Simulation summary

DFT (PBEsol) run on CrRh4NiAl2 in No. 123 finished: volume = 12.9 Å^3/atom
r2SCAN+D4 run on C2HgN2Te2 in C2/m finished: volume = 25.3 Å^3/atom
HSE06 hybrid DFT run on CoIn2 in No. 70, under uniaxial strain of +0.75% in the [001] direction finished: volume = 18.0 Å^3/atom; vs expt.: unstrained CoIn2 (Fddd): volume = 18.46 Å³/atom (diffraction)
r2SCAN meta-GGA run on Ta2IrAl5 in No. 12, under uniaxial strain of +1.2% in the [010] direction finished: volume = 15.8 Å^3/atom
r2SCAN meta-GGA run on BaAl2ZrO6 in P4/mmm, at 10 GPa finished: volume = 10.0 Å^3/atom
DFT (PBEsol) run on Ag2Ga2STe3 in No. 1, P1 atomic arrangement with 67% mixed pairs finished: volume = 27.3 Å^3/atom
HSE06+D3 run on C20H14N4 in No. 2, 1.5 GPa finished: volume = 8.9 Å^3/atom; vs expt.: C20H14N4 (P-1) at ambient pressure: volume = 10.10 Å³/atom (150 K, diffraction)
r2SCAN meta-GGA run on Mo5Ru in C2/m finished: volume = 15.5 Å^3/atom
DFT-LDA run on Cu2CdSnTe4 in No. 39 finished: volume = 29.2 Å^3/atom
HSE06 hybrid DFT run on Sr3CdO4 in No. 221 finished: volume = 16.2 Å^3/atom
MACE-MPA-0 (machine-learned potential) run on Y3ScAl4O12 in No. 6 finished: volume = 10.3 Å^3/atom
DFT (PBEsol) run on CsNiBr3 (cesium nickel tribromide) in No. 194 finished: volume = 29.4 Å^3/atom; vs expt.: volume = 29.66 Å³/atom (100 K, diffraction)